First-principles data

SiGeO4 [P1] | RPBE+D3 (remark: doubtful: it includes the strain energy of another functional's geometry) | energy relative to the ordered P21 structure -23.96 meV atom⁻¹
orthorhombic bismuth antimonate [Cmmm], +2.4% strain applied along the [001] axis | GGA-PBE | static dielectric constant 25.3 [lab value: unstrained BiSbO4 (C2/c): static permittivity 19.3 (powder, microwave dielectric measurement)]
EuGe2-type calcium disilicide [P-3m1] | LDA | min. optical phonon freq. at Γ (imag. as negative) 193.2 cm^-1
Zr6CN5 [C2/m], on the lattice of Ti6CN5 | GGA-PBEsol | average distance from each atom to its closest neighbor 2.108 Å | average distance from the Zr site to its 6 nearest neighbors 2.111 Å
trigonal ordered Ga2.5Al0.5N2As [P3m1] | PET-MAD-S 1.6 (machine-learned potential) | bulk modulus K 122 GPa
rhombohedral Ba1 La1 O6 Sn2 [R32], pressurized to 3 GPa | GGA-PBE | N(E) within ~0.2 eV of E_F 0.106 states/eV per atom
Na2Cu2TeO6 [C2/m] | PBEsol+U | calculated direct gap E_g,dir 2.490 eV
hexagonal Re1 S2 Te2 Zr1 [P-6m2] | PBE+D3(BJ) | net magnetization 0.02 μ_B/atom
L12 Fe3Pt | GGA-PBE | C12 168.7 GPa | C44 63.57 GPa | largest single-site spin moment (m_max) 2.719 μ_B | Poisson's ratio (Hill) 0.420 [lab value: ordered moment 2.7 μB (for Fe)]
fluorite calcium fluoride | GGA-PBE | harmonic average of the effective mass of holes over crystal directions 2.026 m₀
orthorhombic Fe1 Mn1 Ni9 Pt1 [Amm2] | SevenNet-0 (machine-learned potential) | min. optical phonon freq. at Γ (imag. as negative) 66.28 cm^-1
GeSnBr2I2 [R3m], +1.2% uniaxial strain along [1-100] | rev-vdW-DF2 | a 4.289 Å | lattice parameter c 39.76 Å | mass per unit volume 4.794 g/cm^3 | average distance from each atom to its closest neighbor 2.992 Å | minimum distance from I to its nearest neighbors 3.021 Å | longest I bond length in the first coordination shell 3.172 Å
tetragonal lutetium nickel borocarbide [I4/mmm], pressurized to 2 GPa | GGA-PBE | cell volume per atom 10.5 Å3/atom
TaW2 [Fmmm], +1.5% biaxial strain in the (001) plane, other dimensions held | GGA-PBE | average distance from each atom to its closest neighbor 2.767 Å | minimum distance from Ta to its nearest neighbors 2.827 Å | longest Ta bond length in the first coordination shell 2.837 Å
orthorhombic ordered CdSe0.5S0.5 [Pmn2_1], under biaxial strain of +0.5% in the (001) plane | GGA-PBE (remark: without LO-TO splitting) | top zone-centre optical mode 261 cm^-1
trigonal Cd1 Cu3 O4 [P3m1] | PBE+U (remark: doubtful) | cell volume per atom 12.9 Å3/atom